Formula, Symmetry, Theory, Enthalpy of formation [eV atom⁻¹], experimental value
CuBS2, I-42d, r²SCAN, -0.45, -
antiperovskite AlLa3N, Pm-3m, r²SCAN+rVV10, -0.91, -
rocksalt AsY, Fm-3m, revTPSS, -1.68, "formation enthalpy -324 kJ/mol (298 K, thermochemical tables)"
CaTe8Y6, Fm-3m, r²SCAN+rVV10, -1.66, -
C2TaZr2, C2/m, r²SCAN, -0.84, -
spinel Ge3N4, -, r²SCAN+rVV10, -0.15, "Ge3N4 (phase not stated): formation enthalpy -15.1 kcal/mol, or -0.0935 eV/atom (298 K)"
melilite-type Ge2MnO7Sr2, -, r²SCAN+U, -2.51, -
As4Te3, R-3m, r²SCAN+rVV10, 0.04, -